Simulation summary

DFT-HSE06 gives ordered SbTe0.5S2.5 (P2_1/m) a calculated bandgap of 2.2 eV.

DFT-HSE06 gives GaAl2N3 (Cmc21) a calculated bandgap of 4.8 eV. As measured, GaAl2N3 (alloy, P63mc) has a band gap of 4.87 eV (film, optical transmittance and reflectance).

DD-RSH-CAM with spin-orbit coupling gives chalcopyrite AgAlSe2 a calculated bandgap of 2.9 eV. As measured, it has a band gap of 2.55 eV (chalcopyrite).

DFT-r2SCAN gives Gd3Te4 (C2/m) a calculated bandgap of 0.0 eV.

GW (G0W0@r²SCAN) gives scheelite-type ScVO4 a calculated bandgap of 4.1 eV. As measured, ScVO4 (I41/amd) has an optical gap of 3.49 eV (77 K, lowest band of the luminescence excitation spectrum).

r²SCAN+rVV10 predicts that Pt3Bi4Se2 (P31m) has a calculated bandgap of 0.0 eV.

DFT-r2SCAN predicts that AlHf27N27 (F-43m) (no spin) has a calculated bandgap of 0.0 eV.

DFT-HSE06 gives Sr3MgTa2O9 (P-3m1) a calculated bandgap of 4.9 eV.

HSE06+D3 gives TiTe7S16 (C2) (non-spin-polarized) a calculated bandgap of 1.6 eV.

r²SCAN+rVV10 gives BaGeTeO6 (P312) a calculated bandgap of 3.9 eV.

HSEsol predicts that Pb15CrTe16 (Im-3m) has a calculated bandgap of 0.0 eV.

DD-RSH-CAM with spin-orbit coupling predicts that KSbSe2 (P-1) has a calculated bandgap of 2.4 eV.

DFT-HSE06 predicts that LuYO3 (Pnma) has a calculated bandgap of 6.1 eV.

DD-RSH-CAM with spin-orbit coupling gives Ag2CdSnSeS3 (Cm) a calculated bandgap of 1.5 eV.

r²SCAN+D4 predicts that NbS3-I has a calculated bandgap of 0.5 eV. Experimentally, it has a band gap of 1.0 eV (photoconduction edge).

DD-RSH-CAM with spin-orbit coupling predicts that InAsS3 (Cmc2_1) has a calculated bandgap of 1.5 eV.

DD-RSH-CAM with spin-orbit coupling gives ZnAl2GeN4 (I-42m) a calculated bandgap of 4.9 eV.

DD-r²SCANH with spin-orbit coupling predicts that Cd2Ti3O8 (C2/m) has a calculated bandgap of 4.7 eV.

HSEsol predicts that sodalite-type Ca4Al6O13 has a calculated bandgap of 5.5 eV.

DD-r²SCANH with spin-orbit coupling gives La2Si3O9 (P63/m) a calculated bandgap of 7.9 eV.

r²SCAN+rVV10 predicts that Tl2Re3Se6 (C2/c) has a calculated bandgap of 1.2 eV.

DFT-r2SCAN predicts that Ba3ZrNb5O12 (P4/nmm) has a calculated bandgap of 0.0 eV.

HSE06+D3 gives CsYZnTe3 (Cmcm) a calculated bandgap of 2.0 eV.

DFT-HSE06 gives Cu8Ga7RhO16 (P1) a calculated bandgap of 0.8 eV.